Q: What does GGA-PBEsol give for alpha-quartz silica (uniaxial strain ∥ [11-20]: -1%)?
A: The volume is 13 A^3/atom.
When unstrained SiO2 (P3221) is measured, the volume is 12.57 Å³/atom (diffraction).

Task: estimate the GGA-PBE result for RuRh (space group R-3m, rhombohedral).
Answer: volume 14 A^3/atom

Q: What does GGA-PBEsol give for Ga₇BAs₈ (space group Pm, monoclinic)?
A: The volume is 21 A^3/atom.

Task: estimate the GGA-PBE result for NiAs-type aluminum phosphide (space group P6₃/mmc, hexagonal) (biaxially strained by +1% in the (0001) plane).
Answer: volume 17 A^3/atom